Simulation summary

PBEsol predicts that the (010) face of monoclinic Al₃B₂P₄As [Cm, monoclinic] (7.1 Å film) has an ionization energy of 5.41 eV.
TM gives the (101̄0) face of trigonal Ra₂SrPo₃ [P3̄m1, trigonal] (8.7 Å film) an ionization energy of 4.19 eV.
LDA gives the (101̄0) face of hexagonal GaAl₂As₃ [P6₃mc, hexagonal] (10.4 Å film) an ionization energy of 5.37 eV.
LDA gives the (311) surface of diamond cubic Si [Fd-3m] (6.6 Å film, hydrogen-capped) an ionization energy of 5.30 eV.
r2SCAN+rVV10 gives a free-standing 2D crystal of triclinic PtTeCl₂ [P1̄, triclinic] (4 layers) an ionization energy of 7.04 eV.
HISS gives the (101̄0) face of rhombohedral KBiTe₂ [R3̄m, rhombohedral] (7.8 Å film) an ionization energy of 4.44 eV.
r2SCAN+D3(BJ)-ATM gives the (112̄0) face of rhombohedral NaHgF₃ [R3c, rhombohedral] (5.9 Å film) an ionization energy of 7.51 eV.
HISS predicts that the (010) face of monoclinic Pb₃SnSe₂Te₂ [Cm, monoclinic] (4.4 Å film) has an ionization energy of 5.20 eV.
Experimentally, CdSe (phase not stated) has an ionisation energy of 6.62 eV (single crystal, (110) face, 1x1 surface). HSE06 predicts that the (110) face of tetragonal CdSe [P4₂/mnm, tetragonal] (7.9 Å film) has an ionization energy of 6.55 eV.
r²SCAN predicts that the (100) face of tetragonal RbKCaH₄ [I4mm, tetragonal] (11.0 Å film) has an ionization energy of 4.15 eV.
r²SCAN predicts that the (101) face of tetragonal CsPbCl₂Br [P4/mbm, tetragonal] (9.4 Å film) has an ionization energy of 6.12 eV.
r²SCAN predicts that the (0001) surface of ilmenite-type ZnSnO3 [R-3] (9.4 Å film) has an ionization energy of 7.06 eV.
HSE06 predicts that the (100) face of tetragonal CuCd₂InS₄ [I4̄2m, tetragonal] (11.3 Å film) has an ionization energy of 5.65 eV.
vdW-DF2 predicts that the (010) face of monoclinic Ge₃Se₂Te [P2₁/m, monoclinic] (10.1 Å film) has an ionization energy of 5.03 eV.
r²SCAN gives the (010) face of monoclinic Ag₂AuGaF₆ [C2/m, monoclinic] (8.5 Å film) an ionization energy of 6.75 eV.
vdW-DF predicts that a free-standing 2D crystal of monoclinic ZrSSe [P2/m, monoclinic] (1 layer) has an ionization energy of 5.92 eV.
PBEsol gives the (100) face of orthorhombic Cd₂ZnS₂Te [Imm2, orthorhombic] (8.3 Å film) an ionization energy of 5.51 eV.
PBEsol+D3(BJ) gives the (110) face of orthorhombic MgZn₂O₃ [C222₁, orthorhombic] (12.9 Å film) an ionization energy of 6.11 eV.
TASK predicts that a neutral Y-site vacancy (V_Y) in a sheet of YHSe₂ (32-atom cell) (remark: doubtful) has an ionization energy of 5.26 eV.
r2SCAN+D3(BJ) predicts that the (10-10) surface of K5LiSb2 [R-3m] (5.1 Å film) has an ionization energy of 1.81 eV.
HISS predicts that the (112̄0) face of rhombohedral YScCSe [R3m, rhombohedral] (7.1 Å film) has an ionization energy of 4.43 eV.
HSE12s gives the (001) face of cubic SnN₂ [Pa3̄, cubic] (7.6 Å film) an ionization energy of 4.47 eV.
r²SCAN gives the (10-10) surface of PbSnPo2 [R-3m] (8.0 Å film) an ionization energy of 4.75 eV.
HSE12s gives a free-standing 2D crystal of monoclinic Sb₂SeTe₂ [P2₁/m, monoclinic] (2 layers) an ionization energy of 5.17 eV.
r²SCAN predicts that the (001) face of monoclinic Na₅GaGe₂ [P2₁/m, monoclinic] (8.1 Å film) has an ionization energy of 2.64 eV.
HISS gives the (11-20) surface of Li2Nb2Se3S [P3m1] (8.6 Å film) an ionization energy of 4.84 eV.
In the lab, Cu2SnS3 (Cc) shows an ionisation energy of 5.18 eV (powder, photoemission yield spectroscopy). HSEsol gives the (110) face of orthorhombic Cu₂SnS₃ [Cmc2₁, orthorhombic] (11.4 Å film) an ionization energy of 5.81 eV.
HSE06 predicts that the (11-20) surface of La2Pt2SbP [P3m1] (4.4 Å film) (remark: doubtful: this k-mesh is coarse for a metal) has an ionization energy of 3.52 eV.
HISS gives a neutral Co-site vacancy (V_Co) in a sheet of CoCl₃ (32-atom cell) (remark: doubtful) an ionization energy of 7.93 eV.
PBEsol predicts that the (010) face of monoclinic ordered AlP₀.₆As₀.₄ [Cm, monoclinic] (7.8 Å film) has an ionization energy of 5.61 eV.
r2SCAN+rVV10 predicts that the (100) face of monoclinic RbMgMnCl₆ [C2, monoclinic] (9.8 Å film) has an ionization energy of 7.16 eV.
HSE06 predicts that the (010) face of monoclinic TbH₂O₂Cl [P2₁/m, monoclinic] (3.6 Å film) (remark: not the ground state; doubtful: the cells may differ in a second way, such as a distortion that only some of them made, so their differences needn't come from the stated change) has an ionization energy of 7.21 eV.